Computed values

compound & symmetry & case & functional & remark & calculated band-gap energy [eV] & experimental value \\
\hline
In$_{2}$ScYN$_{4}$ & P2/m, no. 10 & +1% uniaxial strain parallel to [100] & GGA-PBE & - & 1.76 & - \\
ZrSi$_{5}$N$_{8}$ & I$\bar{4}$, no. 82 & +1.5% equibiaxial strain in (001) & HSE06@PBE & doubtful: the step to a band edge, which was taken from another method's bands, may not hold here & 4.66 & - \\
Al$_{2}$BiLaO$_{6}$ & I$\bar{4}$2m, no. 121 & - & PBE+D3 & - & 2.58 & - \\
In3AlN4 & P-43m & on the lattice of Ga3AlN4 & GW (G0W0@PBE) & - & 2.33 & - \\
CsBr & Pm-3m & on the lattice of TlBr & B3LYP & - & 5.95 & unstrained CsBr (CsCl type, Pm-3m): band gap 7.3 eV (mostly low-temperature values) \\
CHfSiO$_{6}$ & P1, no. 1 & +3% equibiaxial strain in (100) & GGA-PBE & - & 4.67 & - \\
WSSe & P$\bar{6}$m2, no. 187 & - & r2SCAN meta-GGA & - & 0.93 & WSSe (P3m1): optical gap 1.9 eV (film, 1 layer, 0 K, photoluminescence) \\
Al2TaNbO8 & Cm & +1.5% biaxial strain in the (001) plane & mBJ & - & 4.31 & - \\
SnPbI$_{6}$ & R3, no. 146 & -0.8% uniaxial strain parallel to [11$\bar{2}$0] & r2SCAN+D3(BJ) & - & 0.94 & - \\
Ga$_{2}$InN$_{3}$ & Imm2, no. 44 & - & HSE06 hybrid DFT & - & 1.85 & - \\
GeO2 & Cc & -1.5% biaxial strain in the (001) plane & GGA-PBE & - & 3.37 & unstrained GeO2 (rutile, P42/mnm): band gap 4.6 eV \\
cubic potassium cadmium fluoride & - & P = 3 GPa & GGA-PBEsol & - & 2.89 & - \\
rutile TiO2 & P42/mnm & +2.4% biaxial strain in the (110) plane, other dimensions held & GGA-PBEsol & - & 1.76 & unstrained TiO2 (rutile, P42/mnm): band gap 3.05 eV (298 K) \\
hafnium silicate & P$\bar{4}$m2, no. 115 & lattice parameters set to HfTiO$_{4}$ values & GGA-PBE & - & 1.05 & unstrained HfSiO4 (amorphous): band gap 6.0 eV \\
Ti$_{2}$ZrHfO$_{8}$ & Pm, no. 6 & +2% uniaxial strain parallel to [001] & HSE06 hybrid DFT & - & 4.98 & - \\
ordered GaTe$_{0.5}$Se$_{0.5}$ & P3m1, no. 156 & P = 4 GPa & HSE06@PBE & - & 0.66 & GaTe0.5Se0.5 (alloy, monoclinic, C2/m): band gap 1.8 eV (nanostructure, photoluminescence) \\
KO4Cl & F-43m & - & HSE06@PBE & - & 7.00 & KO4Cl (Pnma): band gap 6.0 eV (approximate value) \\
ordered InAs$_{0.5}$P$_{0.5}$ & P$\bar{4}$m2, no. 115 & - & DFT-LDA & - & 0.00 & - \\
Cd$_{5}$MgS$_{6}$ & P3m1, no. 156 & lattice parameters set to MgCd$_{5}$Se$_{6}$ values & HSE06@PBE & - & 1.96 & - \\
Bi$_{3}$Eu & P4/mmm, no. 123 & - & GGA-PBEsol & - & 0.00 & - \\
TlSe-type InKS$_{2}$ & - & - & HSE06@PBE & - & 3.17 & - \\
ScBN$_{2}$ & P$\bar{6}$2m, no. 189 & lattice parameters set to GaBN$_{2}$ values & rev-vdW-DF2 & - & 0.15 & - \\
GST124 & R3m, no. 160 & - & DFT-LDA & - & 0.16 & - \\
WZr$_{4}$C$_{5}$ & R$\bar{3}$m, no. 166 & +1% equibiaxial strain in (0001) & GGA-PBEsol & - & 0.00 & - \\
GaInPSb & Pmm2, no. 25 & +2.4% equibiaxial strain in (100) & GGA-PBEsol & - & 0.00 & - \\
As$_{2}$P$_{5}$I$_{3}$ & Cm, no. 8 & - & r2SCAN+D4 & - & 0.00 & - \\
ordered Ge$_{0.5}$Si$_{2.5}$N$_{4}$ & Pm, no. 6 & +1.6% equibiaxial strain in (001) & GFN1-xTB (tight binding) & - & 3.74 & - \\
TaHfC$_{2}$ & P4/mmm, no. 123 & lattice parameters set to TiTaC$_{2}$ values & TPSS & - & 0.00 & - \\
ZnAc$_{2}$Ge & Fm$\bar{3}$m, no. 225 & lattice parameters set to Ac$_{2}$ZnSn values & r2SCAN meta-GGA & - & 0.00 & - \\
SnTiS$_{4}$ & - & atomically thin sheet & HSEsol & - & 0.75 & - \\
sodium oxide & Pn$\bar{3}$m, no. 224 & - & HSEsol & - & 1.80 & - \\
ordered In$_{0.2}$Ga$_{0.8}$P & Imm2, no. 44 & +3% uniaxial strain parallel to [100] & PBE0@PBE & - & 2.42 & - \\